{"formula": "NaH", "sg": "Fm-3m", "case": "-1% biaxial strain in the (001) plane", "xc": "PET-OMat-S (machine-learned potential)", "remark": "without LO-TO splitting", "highest optical phonon frequency at Γ [cm⁻¹]": 499, "measured": "unstrained NaH (Fm-3m): highest zone-centre phonon 500.3 cm⁻¹ (powder, zone-centre TO phonon)"}
{"formula": "Si3SrZn", "sg": "I4mm", "xc": "PET-MAD-S 1.6 (machine-learned potential)", "remark": "without LO-TO splitting", "highest optical phonon frequency at Γ [cm⁻¹]": 348}
{"formula": "BaHg10Sr", "sg": "P6/mmm", "xc": "PET-OMAD-S (machine-learned potential)", "remark": "without LO-TO splitting", "highest optical phonon frequency at Γ [cm⁻¹]": 129}
{"formula": "HfSiSe", "sg": "P4/nmm", "xc": "r2SCAN+rVV10", "remark": "without LO-TO splitting", "highest optical phonon frequency at Γ [cm⁻¹]": 342}
{"formula": "Co3In2Pd3Sn2", "sg": "Pmm2", "xc": "PET-OMat-S (machine-learned potential)", "remark": "without LO-TO splitting", "highest optical phonon frequency at Γ [cm⁻¹]": 278}
{"formula": "AsGaInSb", "sg": "Pmm2", "case": "on the lattice of InGaPSb", "xc": "MACE-MPA-0 (machine-learned potential)", "remark": "without LO-TO splitting", "highest optical phonon frequency at Γ [cm⁻¹]": 237}
{"formula": "Te-I", "case": "+1.5% biaxial strain in the (11-20) plane", "xc": "DFT (LDA)", "remark": "without LO-TO splitting", "highest optical phonon frequency at Γ [cm⁻¹]": 124, "measured": "unstrained Te (hexagonal (trigonal) tellurium, P3121): highest zone-centre phonon 141.1 cm⁻¹ (Raman)"}
{"formula": "BaSc2HfO6", "sg": "P4/mmm", "xc": "SevenNet-0 (machine-learned potential)", "remark": "without LO-TO splitting", "highest optical phonon frequency at Γ [cm⁻¹]": 838}
{"formula": "GeMgN2", "sg": "P-6m2", "xc": "PET-OMat-S (machine-learned potential)", "remark": "without LO-TO splitting", "highest optical phonon frequency at Γ [cm⁻¹]": 621}
{"formula": "BaO2SSn", "sg": "P4/mmm", "xc": "SevenNet-0 (machine-learned potential)", "remark": "without LO-TO splitting", "highest optical phonon frequency at Γ [cm⁻¹]": 431}
{"formula": "SSe2Y2", "sg": "P-6m2", "case": "+1% biaxial strain in the (0001) plane", "xc": "DFT-PBEsol", "remark": "without LO-TO splitting", "highest optical phonon frequency at Γ [cm⁻¹]": 361}
{"formula": "BiCsF6", "sg": "R-3", "case": "-1% biaxial strain in the (0001) plane", "xc": "DFT-PBE", "remark": "without LO-TO splitting", "highest optical phonon frequency at Γ [cm⁻¹]": 513}
{"formula": "COTiZn", "sg": "R3m", "case": "+1% biaxial strain in the (10-10) plane", "xc": "DFT-PBE", "remark": "without LO-TO splitting", "highest optical phonon frequency at Γ [cm⁻¹]": 714}
{"formula": "As3Cd2Cs5", "sg": "I4/mmm", "xc": "PET-OMat-S (machine-learned potential)", "remark": "without LO-TO splitting", "highest optical phonon frequency at Γ [cm⁻¹]": 127}
{"formula": "AlN", "sg": "F-43m", "xc": "DFT (LDA)", "remark": "without LO-TO splitting", "highest optical phonon frequency at Γ [cm⁻¹]": 668, "measured": "AlN (F-43m): highest zone-centre phonon 646 cm⁻¹ (film, infrared spectroscopic ellipsometry)"}
{"formula": "BiLiO6Zr2", "sg": "R3", "xc": "MACE-MPA-0 (machine-learned potential)", "remark": "without LO-TO splitting", "highest optical phonon frequency at Γ [cm⁻¹]": 726}
{"formula": "CGe2O6", "sg": "C222", "xc": "r2SCAN+rVV10", "remark": "without LO-TO splitting", "highest optical phonon frequency at Γ [cm⁻¹]": 1186}
{"formula": "AlAsInP", "sg": "P3m1", "case": "+1.5% uniaxial strain along [11-20]", "xc": "DFT-PBE", "remark": "without LO-TO splitting", "highest optical phonon frequency at Γ [cm⁻¹]": 361}
{"formula": "wurtzite AlAs", "sg": "P63mc", "xc": "CHGNet 0.3.0 (machine-learned potential)", "remark": "without LO-TO splitting", "highest optical phonon frequency at Γ [cm⁻¹]": 208, "measured": "AlAs (zinc blende, F-43m): highest zone-centre phonon 363 cm⁻¹ (Raman)"}
{"formula": "BrMoP", "sg": "P-6m2", "xc": "DFT (LDA)", "remark": "without LO-TO splitting", "highest optical phonon frequency at Γ [cm⁻¹]": 354}
{"formula": "GeO4Ti", "sg": "Cmmm", "xc": "DFT-PBEsol", "remark": "without LO-TO splitting", "highest optical phonon frequency at Γ [cm⁻¹]": 799}
{"formula": "Al4P3Sb", "sg": "P-43m", "case": "+2% uniaxial strain along [001]", "xc": "DFT-PBE", "remark": "without LO-TO splitting", "highest optical phonon frequency at Γ [cm⁻¹]": 399}
{"formula": "AuCrS2", "sg": "P-3m1", "xc": "PET-OMat-S (machine-learned potential)", "remark": "without LO-TO splitting", "highest optical phonon frequency at Γ [cm⁻¹]": 266}
{"formula": "GeSi3", "sg": "P3m1", "case": "+1.5% biaxial strain in the (0001) plane", "xc": "GFN1-xTB (tight binding)", "remark": "without LO-TO splitting", "highest optical phonon frequency at Γ [cm⁻¹]": 420, "measured": "Si0.75Ge0.25 (diamond-type random alloy, Fd-3m): highest zone-centre phonon 502 cm⁻¹ (film, 300 K, Raman scattering)"}
{"formula": "Al4SbPAs2", "sg": "Pm", "case": "+0.75% uniaxial strain along [001]", "xc": "GFN1-xTB (tight binding)", "remark": "without LO-TO splitting", "highest optical phonon frequency at Γ [cm⁻¹]": 410}
{"formula": "O4SiSn", "sg": "I-4m2", "xc": "DFT-PBEsol", "remark": "without LO-TO splitting", "highest optical phonon frequency at Γ [cm⁻¹]": 846}
{"formula": "Zn2SeTe", "sg": "P3m1", "xc": "DFT (LDA)", "remark": "without LO-TO splitting", "highest optical phonon frequency at Γ [cm⁻¹]": 221}
{"formula": "AlGaN2", "sg": "P3m1", "case": "-1% biaxial strain in the (11-20) plane", "xc": "PBE+D3", "remark": "without LO-TO splitting", "highest optical phonon frequency at Γ [cm⁻¹]": 715}
{"formula": "MgNb2O6", "sg": "P21212", "xc": "SevenNet-0+D3(BJ) (machine-learned potential)", "remark": "without LO-TO splitting", "highest optical phonon frequency at Γ [cm⁻¹]": 838, "measured": "MgNb2O6 (Pbcn): highest zone-centre phonon 906.8 cm⁻¹ (powder, doped, Raman)"}
{"formula": "Al7As8Ga", "sg": "P-4m2", "case": "+3% biaxial strain in the (001) plane, other dimensions held", "xc": "DFT-PBEsol", "remark": "without LO-TO splitting", "highest optical phonon frequency at Γ [cm⁻¹]": 357}
{"formula": "BGaK2O4", "sg": "F-43m", "case": "at 5 GPa", "xc": "DFT-PBEsol", "remark": "without LO-TO splitting", "highest optical phonon frequency at Γ [cm⁻¹]": 1079}
{"formula": "rock-salt SnSe", "sg": "Fm-3m", "case": "-1.2% biaxial strain in the (110) plane", "xc": "DFT-PBE", "remark": "without LO-TO splitting", "highest optical phonon frequency at Γ [cm⁻¹]": 30}